DFT results

Co5NiSi3 (space group Amm2), using the Pt5NiSi3 cell parameters by DFT (LDA) → mean density of states in a window of roughly ±0.2 eV centred on E_F 1.448 states/eV per atom, spin polarization around the Fermi energy -73.66 %, largest local magnetic moment (spin contribution) 1.306 Bohr magnetons
CsF6HfRb (space group P3m1), ε_[11-20] = +2%, uniaxial by MACE-MPA-0 (machine-learned potential) → cell volume per atom 20.1 A^3/atom
rock-salt ClLi, ε_[001] = +1.6%, uniaxial by PET-OMat-S (machine-learned potential) → energy relative to the unstrained structure 0.490 meV/atom, stress along the uniaxial loading direction (positive for tension) 0.552 GPa
Zr2N2ClBr (space group Pmm2), +1.6% biaxial strain in the (001) plane, other dimensions held by PBE+D3(BJ) → energy relative to the unstrained structure 6.495 meV/atom, mean biaxial stress (tension positive) 3.234 GPa
AlN6Sc5 (space group C2/m) by DFT-r2SCAN → m_e* 0.26 m₀
SrHfZn4Sb4 (space group P2/m) by MACE-MPA-0 (machine-learned potential) (remark: doubtful: it relaxed to a cell whose proportions differ from the given one's by over 8%) → cell volume per atom 24.5 A^3/atom
Co7Ni (space group Pmm2), (001)-plane biaxial strain: -0.75% by DFT-PBEsol → net spin moment 1.45 Bohr magnetons per atom
W3VSe8 (space group P3m1) by DFT-PBE → mean density of states in a window of roughly ±0.4 eV centred on E_F 0.163 states/eV per atom, spin polarization around the Fermi energy -23.24 %, largest local magnetic moment (spin contribution) 1.036 Bohr magnetons
KScO2 (space group R-3m), +1.6% biaxial strain in the (0001) plane by DFT-PBE → cell volume per atom 14.4 A^3/atom
Hf2Si3C5 (space group R3m) by MACE-MPA-0 (machine-learned potential) → elastic constant C11 190.0 GPa, elastic constant C12 77.92 GPa, elastic constant C13 66.60 GPa, elastic constant C33 233.2 GPa, elastic constant C44 -26.95 GPa
MnO2 (space group Fd-3m), spins ferromagnetic by DFT-PBEsol → cell volume per atom 10.7 A^3/atom [observed: MnO2 (P42/mnm): volume 9.25 Å³/atom (diffraction)]
CoFe3NiPt (space group P3m1), (0001)-plane biaxial strain: -2.25% by EAM (force field) → cell volume per atom 11.2 A^3/atom
AsClMg2 (space group P3m1), (0001)-plane biaxial strain: +2.4% by DFT-PBEsol → cell volume per atom 23.7 A^3/atom
rock-salt BrRb (space group Fm-3m), external pressure of 4 GPa by GW (G0W0@PBE) → computed electronic band gap 7.10 eV [observed: BrRb (rocksalt, Fm-3m) at ambient pressure: band gap 7.4 eV]
2H-S2Sn (space group P-3m1), (0001)-plane biaxial strain: -0.5% by DFT (LDA) → lowest optical-branch frequency at the BZ center (negative for an imaginary mode) 206.9 cm⁻¹
ordered MoS1.5Se0.5 (space group P-3m1), (0001)-plane biaxial strain: +3%, cell clamped out of plane by HSE06@PBE → computed electronic band gap 0.95 eV [observed: MoS1.5Se0.5 (alloy, P63/mmc): optical gap 1.79 eV (1 layer, photoluminescence)]
Pb4GeSeTe4 (space group R3m), -1.6% biaxial strain in the (0001) plane by GFN1-xTB (tight binding) → energy relative to the unstrained structure 3.364 meV/atom, mean biaxial stress (tension positive) -1.145 GPa
Li5PS4Cl2 (space group Amm2), -0.75% uniaxial strain along [010] by DFT (LDA) → m_e* 1.18 m₀
Al2CS (space group R-3m), +1% uniaxial strain along [1-100], other dimensions held by DFT-PBE → mean distance to the closest neighbouring atom 2.223 Å, distance from aluminum to the closest atom in its first coordination shell 2.122 Å, maximum first-shell Al–neighbour separation r_max 2.139 Å
MgS3Zn2 (space group Pmn21), using the MgCd2S3 cell parameters by LAK → hole effective mass (harmonic mean over directions) 0.606 m₀
AlZn (space group Pmma) by DFT-PBEsol (remark: doubtful) → ⟨v_F⟩ 12.62 10⁵ m/s
MoNiSi (space group P-62m), external pressure of 3 GPa by BLYP → mean density of states in a window of roughly ±0.2 eV centred on E_F 1.015 states/eV per atom
GeV2Te4 (space group I-4m2) by PET-OMat-S (machine-learned potential) → cell volume per atom 26.3 A^3/atom
ordered Hf0.4Zr0.6N (space group C2/m), (010)-plane biaxial strain: -2.4% by PET-OMat-S (machine-learned potential) → cell volume per atom 11.6 A^3/atom
Ta3VO10 (space group Pm), -0.75% biaxial strain in the (100) plane by DFT-r2SCAN → cell volume per atom 13.2 A^3/atom
BaS (space group P63/mmc), ε_[1-100] = +2.4%, uniaxial by DFT-PBEsol → unit-cell parameter a 4.444 Å, unit-cell edge length c 7.654 Å, mass per unit volume 4.372 g/cc, mean distance to the closest neighbouring atom 3.179 Å, distance from sulfur to the closest atom in its first coordination shell 3.179 Å, maximum first-shell S–neighbour separation r_max 3.194 Å [observed: unstrained BaS (Fm-3m): density 4.25 g/cm³]
CdNiO2 (space group Fd-3m) by PW91 → computed electronic band gap 0.00 eV
C2TaTi (space group P4/mmm) by DFT-PBE → mass per unit volume 9.768 g/cc, mean distance to the closest neighbouring atom 2.201 Å, unit-cell parameter a 3.125 Å, unit-cell edge length c 4.402 Å, mean distance d_avg of the 6 nearest atoms from the Ta site 2.207 Å
FeLaPS (space group P4/nmm) by DFT-PBE (remark: doubtful: it includes the strain energy of another functional's geometry) → E_form -1.07 eV/atom
Ba2BiTaS6 (space group Fm-3m) by MACE-MPA-0 (machine-learned potential) → lowest optical-branch frequency at the BZ center (negative for an imaginary mode) -108.3 cm⁻¹
VTa2NbN4 (space group P3m1), at 1.5 GPa by DFT-r2SCAN → mean density of states in a window of roughly ±0.2 eV centred on E_F 0.313 states/eV per atom
Al3InMg3O12Sc2 (space group Cm), (001)-plane biaxial strain: +1.5%, cell clamped out of plane by DFT-r2SCAN → m_e* 0.42 m₀